DFT results

crystal & space group & functional & result & experimental value \\
\hline
HfTiO4 & I41/a & GGA-PBEsol & density 7.705 g/cm³; mean distance to the nearest neighbour 1.893 Å; lattice constant a 4.924 Å; lattice constant c 10.32 Å; shortest distance from Ti to another atom 1.847 Å & HfTiO4 (Pbcn): density = 7.21 g/cm³ \\
Al$_{6}$Se$_{7}$ & P2$_{1}$/m & GGA-PBE & density 4.207 g/cm³; mean distance to the nearest neighbour 2.547 Å; lattice constant a 8.874 Å; lattice constant b 3.830 Å; lattice constant c 16.87 Å; β of the conventional cell 100.3 ° & - \\
Al3Ga3As4P2 & Cm & GGA-PBE & density 3.983 g/cm³; mean distance to the nearest neighbour 2.418 Å; lattice constant a 6.930 Å; lattice constant b 12.00 Å; lattice constant c 6.931 Å; β of the conventional cell 109.5 ° & - \\
Y$_{4}$Bi$_{2}$NbSbSe$_{14}$ & C2/m & GGA-PBE & density 5.526 g/cm³; mean distance to the nearest neighbour 2.745 Å; lattice constant a 16.61 Å; lattice constant b 9.420 Å; lattice constant c 9.805 Å; β of the conventional cell 124.9 ° & - \\
zinc-blende GaN & F-43m & GGA-PBE & density 5.910 g/cm³; mean distance to the nearest neighbour 1.970 Å; lattice constant a 4.549 Å; shortest distance from Ga to another atom 1.970 Å & density = 6.095 g/cm³ (zincblende), a = 4.531 Å (zincblende) \\
ordered InAl$_{0.5}$Ga$_{0.5}$S$_{3}$ & R3 & GGA-PBE & density 4.223 g/cm³; mean distance to the nearest neighbour 2.443 Å; lattice constant a 6.412 Å; lattice constant c 17.18 Å; mean distance from the S site to its 4 nearest neighbours 2.570 Å & - \\
hcp Pb & - & GGA-PBEsol & density 11.51 g/cm³; mean distance to the nearest neighbour 3.440 Å; lattice constant a 3.440 Å; lattice constant c 5.834 Å; mean distance from the Pb site to its 12 nearest neighbours 3.485 Å & a = 3.48, c = 5.59 Å (diffraction); Pb (fcc, Fm-3m): density = 11.4 g/cm³ (293 K) \\
InGaAlAs3 & Pmn21 & GGA-PBEsol & density 4.914 g/cm³; mean distance to the nearest neighbour 2.484 Å & - \\